Calculations on orthorhombic Co2Si with HSE06+D3 yield a heat of formation of -0.32 eV/atom. Experiment gives Co2Si (Pnma) a formation enthalpy of -115 kJ/mol (298 K).

Calculations on YNiAl (P-62m) with DFT-PBEsol yield a mean atomic volume of 17.6 Å3/atom.

With revPBE, we obtain for wurtzite CdS (P63mc) an a of 4.239 Å and a unit cell dimension c of 6.893 Å. When CdS (P63mc) is measured, a = 4.13, c = 6.69 Å (wurtzite).

Calculations on n = 2 Ruddlesden–Popper Sr3Ti2O7 with DFT-r2SCAN yield a mean atomic volume of 12.9 Å3/atom. Measurements on it find a volume of 12.92 Å³/atom (diffraction).

Calculations on perovskite KCuF3 (I4/mcm) with DFT-HSE06 yield a highest zone-center phonon frequency with LO-TO splitting of 546 cm-1.

With r2SCAN+D3, we obtain for Rb3Sb2Br9 (P-3m1) a mean atomic volume of 35.9 Å3/atom. Measurements on it find a volume of 37.89 Å³/atom (diffraction).

Calculations on half-Heusler LuPtBi with vdW-DF-cx yield a longitudinal elastic wave velocity of 3.47 km s⁻¹, a speed of sound (shear) of 1.81 km s⁻¹ and a TD of 209 K. In the lab, it shows a Debye temperature of 190 K (cubic half-Heusler, calorimetric, specific heat).

With rVV10, we obtain for huanzalaite (MgWO4) a mean atomic volume of 11.3 Å3/atom. Experimentally, it has a volume of 10.98 Å³/atom (diffraction).